| Formula | Symmetry | Case | experiment | Method | Remark | Result |
|---|---|---|---|---|---|---|
| hafnium titanium nitride (HfTiN2) | C2/m | - | - | PBE | - | volume per atom 10.7 Å³/atom |
| Cd6S5Se | Cm | - | - | Stillinger-Weber (force field) | without LO-TO splitting | highest-frequency Γ mode without LO–TO splitting 378 cm⁻¹ |
| LiPd | P-6m2 | +3% biaxial strain in the (10-10) plane | - | PBE | - | density of states within about 0.2 eV of the Fermi energy 0.345 states/eV per atom; mean Fermi speed 7.151 10⁵ m/s; strain energy 9.469 meV atom⁻¹; avg. in-plane stress (+ = tension) 3.553 GPa |
| GeNi2PtSi2 | Pmm2 | P = 8 GPa | - | PBE | - | density of states within about 0.4 eV of the Fermi energy 0.269 states/eV per atom |
| AsGa6P5 | P-4m2 | ε_[100] = -0.5%, uniaxial | - | GFN1-xTB (tight binding) | - | volume per atom 22.7 Å³/atom |
| VS | Cmcm | - | - | PBEsol | - | density of states within about 0.4 eV of the Fermi energy 0.733 states/eV per atom |
| niobium tungsten sulfide (NbWS4) | P-6m2 | - | - | vdW-DF2 | - | density of states within about 0.2 eV of the Fermi energy 0.525 states/eV per atom |
| NbZr2GeO8 | Pmm2 | - | - | SevenNet-0 (machine-learned potential) | - | frequency of the lowest Γ-point optical mode (negative values denote imaginary frequencies) -130.2 cm⁻¹ |
| strontium cadmium iridium oxide (Sr3CdIrO6) | R-3c | - | - | r2SCAN | doubtful | density of states within about 0.4 eV of the Fermi energy 0.295 states/eV per atom; spin polarization P close to the Fermi level -70.99 % |
| Ga3N2Sb | P3m1 | - | - | PET-MAD-S 1.6 (machine-learned potential) | - | formation enthalpy -0.30 eV atom⁻¹ |
| SnGe2SiO8 | Imm2 | at 4 GPa | - | vdW-DF-C09 | - | harmonic mean of the directional hole effective masses 1.315 m_0 |
| tin germanide (SnGe3) | P3m1 | biaxially strained by +1.5% in the (11-20) plane | - | r2SCAN | - | volume per atom 26.4 Å³/atom |
| Co3Ni3P2As4 | Cm | +1.6% biaxial strain in the (010) plane | - | PBEsol | - | volume per atom 13.1 Å³/atom |
| BInNSb | P3m1 | biaxially strained by -0.75% in the (11-20) plane | - | PET-MAD-S 1.6 (machine-learned potential) | - | volume per atom 17.2 Å³/atom |
| scandium bismuth gallium oxide (ScBi2GaO6) | R-3 | under biaxial strain of -3% in the (0001) plane, other dimensions fixed | - | PBEsol | - | CBM effective mass 0.42 m_0 |
| Re3Se2Te6W | P3m1 | - | - | LDA | doubtful: it includes the strain energy of another functional's geometry | formation enthalpy 0.07 eV atom⁻¹ |
| Mo2CoNi intermetallic | Pmmm | - | - | PBE | - | density ρ 9.869 g/cm^3; nearest-neighbor distance averaged over all atoms 2.617 angstrom; length of lattice vector a 2.639 angstrom; length of lattice vector b 3.742 angstrom; c lattice constant 5.273 angstrom; average distance from the Mo site to its 14 nearest neighbors 2.793 angstrom |
| Sb2Te3 | R-3m | biaxially strained by +1% in the (0001) plane | unstrained Sb2Te3 (R-3m): volume = 31.97 Å³/atom (302 K, diffraction) | PET-MAD-S 1.6+D3(BJ) (machine-learned potential) | - | volume per atom 33.2 Å³/atom |
| Ge4N4OS | Cm | ε_[010] = -2%, uniaxial | - | PBE+D3 | - | harmonic mean of the directional hole effective masses 2.397 m_0 |
| AlAsInP | P3m1 | - | - | PET-MAD-S 1.6 (machine-learned potential) | - | frequency of the lowest Γ-point optical mode (negative values denote imaginary frequencies) 64.56 cm⁻¹ |
| Mo3S3Se5W | P3m1 | biaxially strained by +3% in the (0001) plane | - | GFN1-xTB (tight binding) | - | harmonic mean of the directional hole effective masses 1.171 m_0; strain energy 17.65 meV atom⁻¹; avg. in-plane stress (+ = tension) 4.797 GPa |
| lithium manganese tantalum oxide (Li2MnTa3O8) | R3m | ε_[0001] = +2%, uniaxial | - | SevenNet-l3i5 (machine-learned potential) | - | strain energy 1.308 meV atom⁻¹; stress along the uniaxial loading direction (positive for tension) 1.764 GPa |
| anti-Ruddlesden-Popper OP2Sr4 | I4/mmm | - | - | SevenNet-l3i5 (machine-learned potential) | - | formation enthalpy -1.55 eV atom⁻¹ |
| CdHgSSe | P3m1 | - | - | MACE-MPA-0 (machine-learned potential) | without LO-TO splitting | highest-frequency Γ mode without LO–TO splitting 223 cm⁻¹ |
| CsCl-type TiZn | - | initial space group: Pmma | - | PBE | - | relative energy E_rel vs. the CsCl-type polymorph -0.28 meV atom⁻¹; polycrystalline Poisson's ratio ν (Hill average) 0.307 |
| iron platinum silicide (FePt3Si4) | R3 | - | - | LDA | - | density of states within about 0.2 eV of the Fermi energy 0.444 states/eV per atom |
| Ga2O2Se | I4/mmm | - | - | AM05 | doubtful: the cell is unstable against strain in DFT | elastic tensor component C11 175.9 GPa; elastic tensor component C12 154.6 GPa; elastic tensor component C13 39.40 GPa; elastic tensor component C33 129.0 GPa; elastic tensor component C44 -57.87 GPa |
| lead zirconium tin oxide (Pb2ZrSnO6) | Fm-3m | - | - | vdW-DF-C09 | doubtful | harmonic mean of the directional hole effective masses 1.575 m_0 |
| CHfN4Ti4 | R3m | biaxially strained by -2.25% in the (0001) plane | - | PBEsol | - | strain perpendicular to the (0001) plane 1.623 % |
| Y3TaO7 | C2221 | +2% uniaxial strain along [010], other dimensions held | - | PBEsol | - | CBM effective mass 1.10 m_0 |
| CdPbSSe | P3m1 | ε_[11-20] = +1%, uniaxial | - | PET-MAD-S 1.6 (machine-learned potential) | - | volume per atom 25.0 Å³/atom |
| HfN8Si5 | R-3m | fixed GeSi5N8 cell | - | PBEsol | - | calculated Eg^dir 1.695 eV |